Within r2SCAN+rVV10, the (11-20) surface plane of CuPt-type InGaAs2 is found to have a surface energy of 0.70 J/m2.

intermetallic YZrMnAl3 [P6_3mc] was studied in r2SCAN meta-GGA, where its bulk modulus B0 equals 93 GPa.

Within r2SCAN meta-GGA, HfPt5Si [P4/mmm] is found to have a volume of 15.8 Å³ per atom.

Within a learned potential, on slabs that it relaxed and DFT didn't, magnesium copper phosphide (MgCuP) [F-43m] is found to have an average surface energy of the equilibrium crystal shape from slabs relaxed with a machine-learned potential rather than DFT of 0.97 J/m2, a Wulff area fraction of the main facet family from slabs relaxed with a machine-learning potential but not with DFT of 58 %, a flatness of the Wulff polyhedron based on surface slabs relaxed only with a machine-learned force field of 1, an equilibrium morphology elongation (slabs optimised with an ML potential, not with DFT) of 1 and a sphericity Ψ of the Wulff construction from slabs optimized with a machine-learned interatomic potential and not with DFT of 0.94.

intermetallic ScHfAu4 [Cmmm] was studied in r2SCAN meta-GGA, where its magnetic moment equals 0.00 μB/atom.

Within r2SCAN meta-GGA, β-magnesium molybdate is found to have a computed energy gap of 4.11 eV. In the lab, MgMoO4 (C2/m) shows an optical gap of 4.97 eV (the energy at which the edge's Urbach tails converge, from 100 to 500 K, by optical absorption, on a single crystal).

Within r2SCAN meta-GGA, calcium magnesium copper hydride (CaMgCuH5) [Ama2] is found to have a ρ_calc of 2.71 g/cm^3, a decomposition energy ΔEd (compound minus competing phases) of 34 meV atom⁻¹ and a cohesive energy per atom of 2.74 eV per atom.

BaSiO3 [P212121] was studied in r2SCAN+rVV10, where its computed energy gap equals 5.35 eV.

Within HSE06 hybrid DFT, intermetallic Ni2Cu2Zn3Sn [P6_3/mmc] is found to have a magnetic moment of 0.00 μB/atom.

Within r2SCAN meta-GGA, magnesium mercury beryllium fluoride (Mg3Hg2Be5F20) [Fddd] is found to have a bulk modulus B0 of 96 GPa.

Ti2SiTe6 [P-31m] was studied in r2SCAN+rVV10, where its bulk modulus B0 equals 33 GPa.

Within r2SCAN meta-GGA, the (331) surface of ScCu2Al [Fm-3m] is found to have a workfunction of 3.61 eV.